DFT results

When Zn2SeTe (R3m) (-2% biaxial strain in the (0001) plane) is calculated with Stillinger-Weber (force field), the mean atomic volume is 25 A^3/atom.
We ran DFT-PBE on P1 Pb1 S1 Y1 (P4/mmm) and found that its mean atomic volume is 25 A^3/atom.
When rutile-type MgF₂ (-1.6% (001) biaxial strain) is calculated with DFT-PBE, the mean atomic volume is 11 A^3/atom. Experiment gives unstrained MgF2 (P42/mnm) a volume of 10.73 Å³/atom (diffraction).
We ran DFT-PBEsol on Ge1 O4 Zr1 (P4̄m2) and found that its mean atomic volume is 11 A^3/atom. Measurements on Ge1 O4 Zr1 (I41/a) find a volume of 10.41 Å³/atom (diffraction).
We ran MACE-MPA-0 (machine-learned potential) on Hf2 N6 Nb3 V1 (P3m1) and found that its mean atomic volume is 11 A^3/atom.
We ran DFT (LDA) on Na2MgZnAs2 (P-4m2) (+1% biaxial strain in the (001) plane) and found that its mean atomic volume is 21 A^3/atom.
When Bi2 Na2 O3 S1 (Imm2) is calculated with MACE-MPA-0+D3(BJ) (machine-learned potential), the mean atomic volume is 19 A^3/atom.
When As1 Mg3 P1 (Cmme) is calculated with PET-MAD-S 1.6 (machine-learned potential), the mean atomic volume is 22 A^3/atom.